Simulation summary

Re₃B (Cmcm), -2.25% biaxial strain in the (001) plane by DFT-LDA -> average volume per atom 11.9 A^3/atom; vs observed: unstrained Re3B (Cmcm): volume = 12.21 Å³/atom (diffraction)
CdIn2GeO6 (P-6m2), on the lattice of CuIn2GeO6 by AM05 -> N(E) within ~0.2 eV of EF 0.071 states/eV per atom